When α-ZnP2 (space group P43212) is calculated with PBEsol, the calculated VBM–CBM gap is 1.32 eV. Experimentally, ZnP2 (P43212) has a band gap of 2.1 eV (single crystal, indirect gap). We ran PBEsol on rhombohedral Ca3Al2Te6 (space group R3) (-3% equibiaxial strain in (0001), other strain components zero) (remark: without LO-TO splitting) and found that its highest phonon wavenumber at q = 0 (without LO–TO splitting) is 342 cm^-1. We ran HSE06 on SnO (space group Pmn21) (-2% biaxial strain in the (001) plane) and found that its calculated VBM–CBM gap is 1.95 eV. Experiment gives unstrained SnO (P4/nmm) a band gap of 0.7 eV (indirect, approximate). We ran PBEsol on trigonal In3AlN3P (space group P3m1) (remark: doubtful) and found that its basal-plane ρ_e-ph at 300 K is 63.57 μΩ cm, its c-axis electron-phonon resistivity at 300 K is 95.78 μΩ cm, its electron-phonon interaction constant lambda is 0.343 and its average distance an electron travels between collisions at 300 K is 11.54 nm. We ran r²SCAN on tetragonal Au2Sn (space group P4/nmm) and found that its calculated VBM–CBM gap is 0.00 eV. When tetragonal Cu3AgCl4 (space group I-42m) (ε_biax = -0.8% in the (001) plane) is calculated with HSE06, the calculated minimum direct band gap is 2.179 eV, the strain energy is 0.217 meV/atom and the half-trace of the in-plane stress tensor (compression negative) is -0.202 GPa. We ran r²SCAN+rVV10 on orthorhombic Hf3TiN4 (space group Pmm2) and found that its cell volume per atom is 11.0 Å³/atom. We ran HISS on rhombohedral Sn2Ge3SSe4 (space group R3m) (remark: doubtful: it relaxed to a cell whose proportions differ from the given one's by over 8%) and found that its cell volume per atom is 25.0 Å³/atom. We ran PBEsol on monoclinic Sc2CuAl3 (space group Cm) (cell parameters taken from Y2CuAl3) and found that its electron-phonon interaction constant lambda is 0.562 and its average distance an electron travels between collisions at 300 K is 3.086 nm. We ran PBEsol on trigonal W2TiSi2C5 (space group P3m1) and found that its formation energy is 0.22 eV atom⁻¹. We ran optB88-vdW on CrMn2Ni (space group P4/mmm) (-0.75% uniaxial strain along [100]) (remark: doubtful) and found that its magnetization M is 1.18 Bohr magnetons per atom. We ran HSE06 on YbPd2Si2 (space group I4/mmm) and found that its cell volume per atom is 17.3 Å³/atom. When monoclinic Ca2PdSn3 (space group Cm) is calculated with HSE06, the calculated VBM–CBM gap is 0.00 eV. When tetragonal Ag2HgSnS4 (space group I-42m) (+1% [001] uniaxial strain) is calculated with HISS, the calculated VBM–CBM gap is 1.56 eV. Measurements on unstrained Ag2HgSnS4 (orthorhombic) find a band gap of 1.38 eV (298 K). When LaIrCu (space group Imma) is calculated with HSE06, the N(E) within ~0.2 eV of E_F is 0.260 states/eV per atom. We ran optPBE-vdW on trigonal Sc3In2GaN6 (space group P3m1) and found that its elastic stiffness c13 is 97.08 GPa, its elastic stiffness c33 is 168.8 GPa, its elastic stiffness c44 is 47.35 GPa, its Poisson's ratio (Voigt–Reuss–Hill average) is 0.336, its longitudinal sound velocity v_l (polycrystalline) is 6.362 km/s and its transverse sound velocity v_t of the polycrystalline aggregate is 3.163 km/s. When rhombohedral Ti6CN5 (space group R32) is calculated with AM05, the magnetization M is 0.11 Bohr magnetons per atom. We ran PBEsol on tetragonal WCuNi2 (space group I-4m2) and found that its bulk modulus K is 254 GPa. When orthorhombic Mo2CoB2 (space group Immm) (+1% equibiaxial strain in (001), other strain components zero) is calculated with rev-vdW-DF2, the N(E) within ~0.2 eV of E_F is 0.546 states/eV per atom. We ran HSEsol on HfSnO4 (space group P2/c) and found that its calculated minimum direct band gap is 5.101 eV. When tetragonal Zr4AgZn3 (space group P4/mmm) is calculated with r²SCAN+SOC, the N(E) within ~0.2 eV of E_F is 0.502 states/eV per atom. When trigonal Hf2SnS3Se3 (space group P3m1) (ε_biax = +1.5% in the (0001) plane) is calculated with r²SCAN+D3(BJ), the lattice strain perpendicular to the (0001) planes is -0.835 %. We ran AM05 on monoclinic InGaAlP3 (space group Cm) and found that its hole conductivity effective mass (directional harmonic mean) is 0.256 m_0. We ran PET-OMat-S (machine-learned potential) on tetragonal CaZnGa6 (space group P4/mmm) and found that its formation energy is -0.13 eV atom⁻¹.